Crystal  Symmetry  System  Functional  Remark  Result  expt.
Ba10N5ClBr4  R-3m  -  PBEsol  -  unit cell dimension a 4.085 Å; cell length c 116.7 Å; crystal density 5.311 g/cm3; average nearest-neighbour interatomic distance 2.928 Å  -
indium gallium aluminum oxide In2GaAlO4  P-3m1  -  LDA  without LO-TO splitting  highest-frequency Γ mode without LO–TO splitting 663 cm⁻¹  -
iridium nickel silicide IrNi7Si8  Cm  -  GFN1-xTB (tight binding)  doubtful: it relaxed to a cell whose proportions differ from the given one's by over 8%  V/N 14.0 Å3/atom  -
Sn2GeSiO8  Pmmm  -  SevenNet-0 (machine-learned potential)  -  formation energy -1.76 eV atom⁻¹  -
LaGaAl2Sb4  Cm  -  PET-MAD-S 1.6 (machine-learned potential)  without LO-TO splitting  highest-frequency Γ mode without LO–TO splitting 307 cm⁻¹  -
matlockite PbFCl  -  at 4 GPa  PBE  -  theoretical smallest direct gap 3.566 eV  PbFCl (P4/nmm) at ambient pressure: optical gap = 4.59 eV (single crystal, transmission edge)
Ge3Sn2C3  P3m1  -  PET-OMat-S (machine-learned potential)  -  formation energy 0.75 eV atom⁻¹  -
InGaNAs  Pmm2  -  PET-OMat-S (machine-learned potential)  -  formation energy -0.01 eV atom⁻¹  -
antifluorite Li2Te  Fm-3m  -  PBE  -  crystal density 3.394 g/cm3; average nearest-neighbour interatomic distance 2.822 Å; unit cell dimension a 6.518 Å; average distance from the Te site to its 8 nearest neighbors 2.822 Å  density = 3.39 g/cm³ (fluorite, X-ray), a = 6.517 Å
ordered Sn0.4Ge0.2Si0.4  R3m  -1% biaxial strain in the (0001) plane  PET-MAD-S 1.6 (machine-learned potential)  -  energy difference ΔE with respect to the unstrained lattice 2.110 meV per atom; avg. in-plane stress (+ = tension) -1.283 GPa  -
lithium calcium phosphide LiCaP  P-62m  +2% biaxial strain in the (0001) plane, other dimensions held  rSCAN  -  theoretical smallest direct gap 1.777 eV  -
GdCr4Cu3O12  Immm  -  PBE+U  -  unit cell dimension a 7.392 Å; lattice parameter b 7.410 Å; cell length c 7.416 Å  -
KScSTe  R3m  -  LDA  -  V/N 25.3 Å3/atom  -
cadmium chloride (CdCl2)  -  2D form  PBE0@PBE  -  theoretical smallest direct gap 6.165 eV  -
manganese cobalt phosphide MnCoP  P-62m  -  PBE  -  magnetic moment 1.02 μ_B/atom  MnCoP (Pnma): saturation moment per atom = 1 μB (approximate)
ordered Ga0.5Al1.5O3  Cm  +1.5% biaxial strain in the (001) plane  HSE06@PBE  -  theoretical VBM–CBM gap 5.51 eV  Ga0.5Al1.5O3 (alloy, R-3c): band gap = 7.88 eV (film, XPS energy-loss onset)
hcp cadmium  -  at 2 GPa  PBEsol  -  volume strain εV -3.125 %  -
SnO  -  sheet  rSCAN  -  theoretical VBM–CBM gap 3.38 eV  -
zinc gallium aluminum oxide Zn2GaAl3O8  Cm  -3% uniaxial strain along [001]  HSE06@PBE  -  theoretical VBM–CBM gap 4.02 eV  -
PbGe  F-43m  -  PBEsol  -  formation energy 0.26 eV atom⁻¹  -
zinc-blende ScN  F-43m  -  rev-vdW-DF2  -  V/N 14.4 Å3/atom  ScN (Fm-3m): volume = 11.46 Å³/atom (diffraction)
alpha-Ga4GeO8  C2/m  +2% biaxial strain in the (010) plane  PBEsol  -  energy difference ΔE with respect to the unstrained lattice 7.486 meV per atom; avg. in-plane stress (+ = tension) 5.629 GPa  -
ordered Ge0.5Sn0.5O  P4/nmm  -  rev-vdW-DF2  -  directionally averaged hole effective mass (harmonic mean) 2.981 m0  -
ordered HgS0.2Te0.8  R3m  -  PBE  -  theoretical VBM–CBM gap 0.00 eV  -